rutile GeO2 (space group P42/mnm) | r2SCAN | computed least direct gap 2.51 eV [experiment: band gap 4.6 eV (rutile, single crystal, spectroscopic ellipsometry)]
ScAlB₄ (space group P6/mmm) | r2SCAN | formation energy -0.48 eV per atom
NdAlO₃ perovskite (space group R3̄c) | HSE06 (remark: 4f levels left out) | computed least direct gap 5.84 eV | computed band gap with spin-orbit coupling 5.78 eV
Pd₆Ga₂B (space group Fm3̄m) | PBEsol | density 10.47 g/cm³ | energy above competing phases 58 meV/atom | states at Fermi level 0.41 per eV per atom
Se₅S (space group P1), (102̄)-oriented surface | r2SCAN+rVV10 | surface energy 0.21 J/m²
LaRu2SiN (space group Cmcm) | r2SCAN | density 8.13 g/cm³ | energy above competing phases 144 meV/atom | cohesive energy 6.03 eV/atom | states at Fermi level 0.42 per eV per atom
Ca₂Ir₃Ge₅ (space group C2/c) | r2SCAN | volume 18.1 Å³ per atom
Ni5Ir10Au3 (space group P-3m1) | r2SCAN | volume 13.9 Å³ per atom
Ge (space group P2/m) | r2SCAN+rVV10 | density 5.30 g/cm³ | energy above competing phases 41 meV/atom | cohesive energy 4.02 eV/atom | states at Fermi level 0.04 per eV per atom [experiment: Ge (Fd-3m): cohesive energy 3.86 eV per atom (bulk heat of sublimation); Ge (α, Fd-3m): density 5.32 g/cm³]
Ge5S6 (space group F-43m) | HSE06 | formation energy -0.30 eV per atom
Lu6Ni3Zn2 (space group I4/mmm) | r2SCAN | net magnetic moment 0.04 μB per atom
SrCaSi (space group P4/nmm) | r2SCAN+rVV10 | bulk modulus 36 GPa
ZrGaAl2 (space group P4/mmm), (221) surface | PBEsol | surface energy 1.31 J/m²
Cs₂Ba₄Sc₂₀Hf₂Ge₆N₁₇ (space group Immm) | r2SCAN (remark: the magnetic order is undecided) | largest atomic moment 0.07 μB | magnetisation 0.02 T | size of the spin polarisation at Fermi level 16 %
TcSn₁₅Ge₃₂Si₁₆ (space group P4̄) | r2SCAN | density 4.94 g/cm³ | energy above competing phases 98 meV/atom | cohesive energy 3.90 eV/atom | states at Fermi level 0.00 per eV per atom
ZrAu₂ (space group I4/mmm), nonmagnetic calculation | r2SCAN | density 14.33 g/cm³ | cohesive energy 4.81 eV/atom | states at Fermi level 0.598 per eV per atom
Ta₃MoNi₂ (space group Fmm2) | r2SCAN | density 13.89 g/cm³ | energy above competing phases 76 meV/atom | cohesive energy 6.65 eV/atom | states at Fermi level 0.77 per eV per atom
Ti9O17 (space group Cm), u: 4.6, double counting: fixed, kelvin: 600 | r2SCAN+DMFT at 600 K with U = 4.6 eV and a fixed double counting, paramagnetic | paramagnet's gap by DMFT 0.0 eV | paramagnet's largest lasting local moment along one axis by DMFT 0.58 μB | largest instantaneous local moment along one axis by DMFT 1.30 μB
KTiO(OH)₃ (space group R3) | HSE06 | net magnetic moment 0.00 μB per atom
Ti₄Sn₂O₉ (space group C2) | r2SCAN | volume 14.4 Å³ per atom
Y₁₇Zr₂₀N₄₀ (space group R3m) | r2SCAN | formation energy -1.91 eV per atom
Cs₂Zn₃Sn₂S₈ (space group C2) | r2SCAN | shear modulus 24 GPa | Young's modulus 61 GPa
CsRbSmYS4 (space group Pmma) | HSE06 (remark: 4f levels left out) | computed band gap 3.17 eV
LaInS2 (space group P63/mmc) | r2SCAN+rVV10 | density 4.62 g/cm³ | energy above competing phases 150 meV/atom | cohesive energy 4.87 eV/atom